DFT results

Within LDA+U, CdCl2-type CoCl2 is found to have a magnetic moment per atom of 1.00 μ_B/atom.

Within hybrid DFT (HSE06), Zn5S4Te (I-4m2, tetragonal) is found to have a calculated electronic band gap of 2.14 eV.

Within DFT (LDA), VSn2S6 (P-3m1, trigonal) (at 1 GPa) is found to have a magnetic moment per atom of 0.12 μ_B/atom.

Within PET-MAD-S 1.6 (machine-learned potential), K2YTe2F (Cmmm, orthorhombic) is found to have a volume of 31.2 A^3/atom.

Ca6AuIn (C2/m, monoclinic) was studied in PET-OMAD-S (machine-learned potential), where its volume equals 32.7 A^3/atom.

In3AlSb3As (Pmmm, orthorhombic) was studied in DFT (LDA), where its volume equals 24.9 A^3/atom.

Within DFT (PBEsol), BaGa2HfO6 (I-42m, tetragonal) is found to have a volume of 11.4 A^3/atom.

Within MACE-MPA-0 (machine-learned potential), MnFe4Ni5 (P2/m, monoclinic) is found to have a Hill shear modulus of 86.43 GPa and a Young's modulus E in the Hill approximation of 221.3 GPa.

NbVO4 (P2/m) was studied in PBEsol+U (remark: not the ground state), where its density of states N(E) averaged over approximately E_F ± 0.4 eV equals 0.340 states/eV per atom and its highest spin magnetic moment among all atomic sites equals 1.771 Bohr magnetons.

Within DFT (LDA), Na2Li2SSe (R3m, rhombohedral) is found to have a m_e* of 0.30 mₑ.

Within DFT (r2SCAN), Sc2MgHfO6 (R-3) (at 3 GPa) (remark: doubtful) is found to have a reciprocal of the direction-averaged inverse hole effective mass of 2.475 mₑ.

B2 CuZr (+1.6% uniaxial strain along [110]) was studied in DFT (PBE) (remark: doubtful), where its magnetic moment per atom equals 0.18 μ_B/atom.

Within DFT (LDA), VSnSe2S2 (P3m1, trigonal) (-4.5% uniaxial strain along [1-100]) is found to have a density of states N(E) averaged over approximately E_F ± 0.2 eV of 0.388 states/eV per atom, a spin polarization near E_F of 45.97 % and a highest spin magnetic moment among all atomic sites of 0.960 Bohr magnetons.

SrSnO3 (Pm-3m, cubic) (at 10 GPa) was studied in RPBE, where its volume equals 13.5 A^3/atom. When SrSnO3 (Pnma) at ambient pressure is measured, the volume is 13.07 Å³/atom (diffraction).

Within PET-OMat-S (machine-learned potential), LaPd2Si (R-3m, rhombohedral) is found to have a B_0 of 93 GPa.

Within GFN1-xTB (tight binding), In3Ga3As5Sb (Cm, monoclinic) is found to have a volume of 25.7 A^3/atom.

Within EAM (force field), Fe2Co2Ni (I4mm, tetragonal) is found to have a volume of 11.3 A^3/atom.

Within DFT (PBE), a two-dimensional crystal of HfSe2 is found to have a VBM depth below vacuum of 5.75 eV.

Within DFT (PBE), a two-dimensional crystal of TaWSe4 (+2% uniaxial strain in its plane, at right angles to a shortest lattice vector, other dimensions held) is found to have a calculated electronic band gap of 0.00 eV.

Within DFT (PBE), Cd6Te5Se (P31m, trigonal) (+2.4% biaxial strain in the (0001) plane, other dimensions held) is found to have a reciprocal of the direction-averaged inverse hole effective mass of 0.125 mₑ, a strain energy E_s of 8.999 meV/atom and an average of the two in-plane principal stresses (tension taken as positive) of 1.816 GPa.

MoW2 (Fmmm, orthorhombic) was studied in EAM (force field), where its volume equals 15.8 A^3/atom.

Within WC, Hf3CN2 (I4/mmm, tetragonal) is found to have a density of states N(E) averaged over approximately E_F ± 0.2 eV of 0.237 states/eV per atom.

ZrTi3O8 (Cm, monoclinic) (at 5 GPa) was studied in DFT (r2SCAN) (remark: doubtful), where its reciprocal of the direction-averaged inverse hole effective mass equals 3.290 mₑ.

Within PBE+D3(BJ), PtSTe (P3m1, trigonal) (at 1.5 GPa) is found to have a volume of 19.7 A^3/atom.